Calculated properties

According to MACE-MPA-0+D3(BJ) (machine-learned potential), cubic AlSb has a Vickers hardness (empirical estimate) of 3.841 GPa, a longitudinal speed of sound in a polycrystal of 4.734 km/s, a transverse speed of sound in a polycrystal of 2.441 km/s and an elastic Debye temperature of 265.1 K. As measured, AlSb (F-43m) has a Knoop hardness of 413 kgf/mm² (zincblende, 300 K), a longitudinal speed of sound of 4.85 km/s (298 K), a transverse speed of sound of 2.84 km/s and a Debye temperature of 294 K. At the DFT (PBE) level, YAl2N3 in P3m1 (remark: without LO-TO splitting) shows a highest zone-center phonon of 758 cm-1. At the DFT (PBE) level, MgNbOs2C4 in P4mm shows a computed band gap of 0.0 eV. According to DFT (r2SCAN), L12 Ni3Fe in Pm-3m (at p = 5 GPa) has a magnetic moment of 1.3 μB/atom. As measured, Ni3Fe (Pm-3m) at ambient pressure has a saturation moment per atom of 1.183 μB (magnetic induction). According to r²SCAN+D3(BJ), ZnSnN2 in P-6m2 has a formation energy of 0.7 eV/atom. According to GFN1-xTB (tight binding), Si5GeN8 in Pm ((001) plane strained biaxially by +1.5%) has a volume of 12 Å³/atom. According to SevenNet-l3i5 (machine-learned potential), Pb2HfTiO6 in P4/mmm has a formation energy of -2.4 eV/atom. At the PET-OMAD-S (machine-learned potential) level, In2AlN3 in P3m1 shows a volume of 14 Å³/atom. At the PET-OMAD-S (machine-learned potential) level, Ag2In2Sb in Cm (remark: without LO-TO splitting) shows a highest zone-center phonon of 139 cm-1. According to DFT (LDA), SnGe in Cm ((001) plane strained biaxially by +1%) has a density of states within about 0.2 eV of the Fermi level of 0.450 states/eV per atom. At the DFT (PBE) level, hexagonal diamond (C) ((10-10) plane strained biaxially by -1.5%) shows a volume of 6 Å³/atom. Measurements on unstrained C (P63/mmc) find a volume of 5.56 Å³/atom (diffraction). At the rev-vdW-DF2 level, PtMoSe4 in P2/m shows a density of states within about 0.2 eV of the Fermi level of 0.609 states/eV per atom. At the DFT (r2SCAN) level, ZrSe2 in P42/nmc (remark: doubtful) shows a mean electronic relative permittivity of 15.46. At the DFT (r2SCAN) level, L12-ordered Fe3Pt ((001) in-plane biaxial strain of +2%, no out-of-plane cell relaxation) (remark: without LO-TO splitting) shows a highest zone-center phonon of 252 cm-1. According to LDA+SOC, Sn3GeSe4 in Pm (+0.5% biaxial strain in the (001) plane) has a computed band gap of 0.5 eV. According to MACE-MPA-0 (machine-learned potential), Ga2Al4PAs5 in P3m1 has a lowest optical phonon at the zone centre (negative if imaginary) of 39.89 cm⁻¹. At the rev-vdW-DF2 level, In5Al2N5Sb2 in R3m (remark: doubtful: it includes the strain energy of another functional's geometry) shows a formation energy of -0.1 eV/atom. According to DFT (LDA), CuZnCr4O8 in I-4m2 has a density of states within about 0.4 eV of the Fermi level of 0.351 states/eV per atom and a largest spin moment on one atom of 2.470 μB. According to DFT (PBEsol), 2H-SiC in P63mc (wurtzite starting geometry) has a computed band gap of 2.1 eV. As measured, it has a band gap of 3.2 eV (2H). According to DFT (PBE), D022 TaAl3 in I4/mmm has a volume of 16 Å³/atom. In the lab, it shows a volume of 15.75 Å³/atom (293 K, diffraction). At the revPBE level, La3YO6 in R-3 ((0001) plane strained biaxially by -3%) shows a computed smallest direct gap of 4.017 eV. At the DFT (PBEsol) level, Ba2ScTaO6 in P4/mmm (P4/mmm ordering, 67% unlike pairs) shows a transverse speed of sound in a polycrystal of 3.743 km/s and an elastic Debye temperature of 514.8 K. According to PW91, Cs4RhCuC4 in P-3m1 ((11-20) plane strained biaxially by +4.5%) has a computed band gap of 1.0 eV. At the DFT (PBE) level, Ti2CdN2 in P4mm (at p = 10 GPa) shows a density of states within about 0.2 eV of the Fermi level of 0.445 states/eV per atom. At the DFT (PBE) level, a sheet of Mo2SSe3 (uniaxial Δa/a0 = -1.5%, with a the shortest lattice vector) (remark: doubtful) shows an electron affinity of 3.7 eV. At the DFT (r2SCAN) level, CsCl-type LaTe shows a volume of 31 Å³/atom. As measured, LaTe (Fm-3m) has a volume of 33.22 Å³/atom (diffraction). At the DFT (PBE) level, CePdGa6 in P4/mmm shows a formation energy of -0.5 eV/atom. At the GFN1-xTB (tight binding) level, a sheet of Zr2SnPtSe8 (uniaxial Δa/a0 = +0.8%, with a the shortest lattice vector) shows a computed band gap of 0.2 eV. According to DFT (LDA), cubic perovskite CsCdF3 in Pm-3m ((111) in-plane biaxial strain of +3%, no out-of-plane cell relaxation) has an electron effective mass of 0.38 m_e. At the DFT (PBEsol) level, BeHgZn2Te4 in C2 shows a formation energy of -0.3 eV/atom. At the DFT (PBEsol) level, α-NbPd3 shows a density of states within about 0.2 eV of the Fermi level of 0.466 states/eV per atom, a mean Fermi velocity of 4.596 10⁵ m/s, a Drude plasma energy (mean over directions) of 4.484 eV, a Drude plasma energy (in the basal plane) of 4.831 eV, a Drude plasma energy (along c) of 3.692 eV and a resistivity times mean free path, ρλ (mean over directions) of 13.10 10⁻¹⁶ Ω m². According to MACE-MPA-0 (machine-learned potential), Sc2InGaAl2N6 in C2 (at p = 4 GPa) has a volume of 10 Å³/atom.